First-principles data

According to GGA-PBE, EuPdPtAs2 in P4/nmm has a volume of 20 Å³/atom. At the AM05 level, Pb2SSe in P4/mmm shows an energy relative to the Pmm2 phase of 0.00 meV atom⁻¹. At the AM05 level, rock-salt AlN shows a polycrystalline shear wave velocity of 7.457 km/s and a θD from the mean sound velocity of 1208 K. As measured, AlN (P63mc) has a transverse speed of sound of 6.27 km/s (typical polycrystalline ceramic, density 3.23 g/cm3) and a Debye temperature of 967 K (from elastic constants, from the measured elastic constants of Gerlich). According to Tersoff (force field), Ge9Si in R3m (-2.4% biaxial strain in the (0001) plane) has an energy relative to the unstrained structure of 15.81 meV atom⁻¹ and a mean in-plane stress (negative in compression) of -4.881 GPa. At the SevenNet-l3i5 (machine-learned potential) level, Rh₃OsB₈ in Amm2, No. 38 (-2.4% (001) biaxial strain, out-of-plane dimension fixed) shows an energy relative to the unstrained structure of 20.59 meV atom⁻¹ and a mean in-plane stress (negative in compression) of -15.78 GPa. At the GGA-PBEsol level, Zn in Fm3̄m, No. 225 shows a mass density of 7.650 g/cc, a mean NN distance of 2.718 Å, a lattice constant a of 3.843 Å and an average of the 12 shortest interatomic distances from the Zn site of 2.718 Å. Experimentally, Zn (distorted hcp, P63/mmc) has a density of 7.14 g/cm³ (298 K). According to MEAM (force field), NiCu3 in R-3m (+2% biaxial strain in the (0001) plane, other dimensions held) has an energy relative to the unstrained structure of 9.801 meV atom⁻¹ and a mean in-plane stress (negative in compression) of 6.396 GPa. At the GGA-PBEsol level, Pb₃Pd₂ in P3̄m1, No. 164 shows a product of resistivity and electron mean free path along the c direction of 11.66 10⁻¹⁶ Ω m². At the r2SCAN meta-GGA level, Cr₂TiBa₃O₉ in P6₃/mmc, No. 194 shows a net magnetic moment μ of 0.0 μB per atom. At the GGA-PBE level, GeO₂ in I4₁/amd, No. 141 shows a ΔEf of -1.5 eV per atom. Measurements on GeO2 (phase not stated) find a formation enthalpy of -580 kJ/mol (298 K). According to GGA-PBE, In₂CuAgSe₂S₂ in P4̄, No. 81 ((100)-plane biaxial strain: +0.8%) has an energy relative to the unstrained structure of 0.425 meV atom⁻¹ and a mean in-plane stress (negative in compression) of 0.383 GPa. At the GGA-PBE level, Mn₃CrTe₄ in C2/m, No. 12 shows a D(EF) of 0.464 states/eV per atom, a spin polarization P close to the Fermi level of -68.23 % and a maximum atom-resolved spin moment of 3.943 μ_B. According to GGA-PBEsol, CuRuNb₂ in P4/mmm, No. 123 (-3% strain applied along the [001] axis) has a theoretical band gap of 0.0 eV. According to GGA-PBEsol, TaBiSr₂O₆ in Pmm2, No. 25 has a theoretical smallest direct gap of 2.122 eV. According to GGA-PBE, Pb2FeBiO6 in P4/mmm (on the lattice of Pb2FeNbO6) has a net magnetic moment μ of 0.4 μB per atom. According to GGA-PBEsol, SnSi₂Ge₃ in Imm2, No. 44 ((001)-plane biaxial strain: +2.4%) (remark: without LO-TO splitting) has a top zone-centre optical mode of 382 cm^-1.